First-principles data

PrTiO2S (P4/mmm) by MACE-MPA-0 (machine-learned potential) (remark: not the ground state) -> volume 15.1 Å³/atom
Os2RbO6 (Fd-3m), -0.75% biaxial strain in the (001) plane by DFT (PBEsol) -> volume 14.4 Å³/atom; vs observed: unstrained Os2RbO6 (Fd-3m): volume 14.34 Å³/atom (2 K, diffraction)